Computed values

ZrTa5N6 (C2/m) by MACE-MPA-0 (machine-learned potential) → cell volume per atom 11.3 A^3/atom
1T-platinum ditelluride by vdW-DF2 (remark: doubtful: it relaxed to a cell whose proportions differ from the given one's by over 8%) → cell volume per atom 31.0 A^3/atom; vs experiment: volume 24.43 Å³/atom (diffraction)
NbSiC₂ (No. 186) by DFT (r2SCAN) → cell volume per atom 12.3 A^3/atom
ordered Sn₀.₅Ge₀.₅S (No. 31) by rev-vdW-DF2 → cell volume per atom 22.7 A^3/atom